First-principles data

GGA-PBEsol predicts that HgAg2GeS2Te2 [No. 5] has a volume of 26.6 Å³/atom. vdW-DF2 predicts that RbGeO [No. 139] has a calculated band gap of 0.00 eV. rSCAN predicts that ZrSnO3 [No. 99] (+1% uniaxial strain along [110]) has a volume of 14.4 Å³/atom. GGA-PBEsol gives Rh3Mn2Sb [No. 164] (-3% biaxial strain in the (0001) plane) a mean in-plane stress, positive in tension of -11.26 GPa. TASK gives BeMg2Te3 [Cmc21] a hole mass (harmonic mean over directions) of 0.491 m_e and a median energy of the optical transitions of 6.859 eV. In the lab, GaAgSe2 (chalcopyrite, I-42d) shows a band gap of 1.8 eV (298 K, direct). r2SCAN0 predicts that GaAgSe2 [No. 84] has a calculated band gap of 4.34 eV. rVV10 predicts that SiMnSe4 [No. 12] (-1% biaxial strain in the (100) plane) has a volume of 21.5 Å³/atom. In the lab, V2Ba3O8 (R-3m) shows a volume of 15.70 Å³/atom (diffraction). PET-MAD-S 1.6 (machine-learned potential) gives gurimite (V2Ba3O8) a volume of 15.8 Å³/atom. TASK gives V5S4 [I4/m] (+2.4% biaxial strain in the (100) plane, other dimensions held) a density of states within about 0.2 eV of the Fermi level of 0.621 states/eV per atom. optPBE-vdW gives güggenite (Cu2MgO3) (remark: doubtful: the average over energy may be far from the value at the Fermi level itself, and can even change the other way) a density of states within about 0.4 eV of the Fermi level of 0.387 states/eV per atom. r²SCAN gives MnS [No. 136] (at 7.5 GPa) (remark: doubtful) an electron effective mass of 1.61 m_e. rVV10 predicts that Mo3VS7Se [No. 156] (on the lattice of VSn3S7Se) has a calculated band gap of 0.00 eV. vdW-DF-cx gives Ca3NbN3 [Cmcm] an electron effective mass of 0.74 m_e. HSE06 gives Bi8PdZnRh2 [No. 65] (remark: doubtful: it includes the strain energy of another functional's geometry) an energy relative to the I4/mmm order of 4.533 meV/atom. HSE06 gives Nb3Si5C8 [No. 156] (at 6 GPa) a density of states within about 0.4 eV of the Fermi level of 0.246 states/eV per atom. Measurements on UPS (ZrSiS type, P4/nmm) find an ordered moment of 1.6 μB (for U). GGA-PBEsol gives UPS [No. 139] a density of states within about 0.2 eV of the Fermi level of 1.517 states/eV per atom, a spin polarisation near the Fermi level of 61.93 % and a largest spin moment on one atom of 1.478 μB. rev-vdW-DF2 predicts that SiBi4Te7 [No. 164] (at 4 GPa) has a calculated band gap of 0.25 eV. r²SCAN predicts that AlCuF6 [No. 148] has a volume of 10.6 Å³/atom. r²SCAN gives W3TaTi [No. 42] a lattice constant a of 3.196 Å, a lattice constant b of 4.547 Å, a lattice constant c of 22.51 Å, a density of 15.84 g/cm³ and a mean distance to the nearest neighbour of 2.735 Å. BEEF-vdW predicts that IrTaTi2 [No. 123] has a volume of 16.2 Å³/atom. HSE06 predicts that Cu4In2Al2S6TeSe [P1] (at 2 GPa) has a longest distance from S to its first shell of neighbours of 2.484 Å and a change in volume of -2.816 %. GGA-PBEsol gives AlB2-type CrB2 [P6/mmm] (+3% biaxial strain in the (0001) plane) (remark: without LO-TO splitting) a highest zone-center phonon of 848 cm-1. GGA-PBEsol gives MoNb7 [No. 123] (+1.5% biaxial strain in the (110) plane, other dimensions held) a density of states within about 0.2 eV of the Fermi level of 1.312 states/eV per atom and a mean in-plane stress, positive in tension of 5.744 GPa. HSE06 predicts that ZnMg2HgTe4 [No. 25] has a calculated smallest direct gap of 1.798 eV.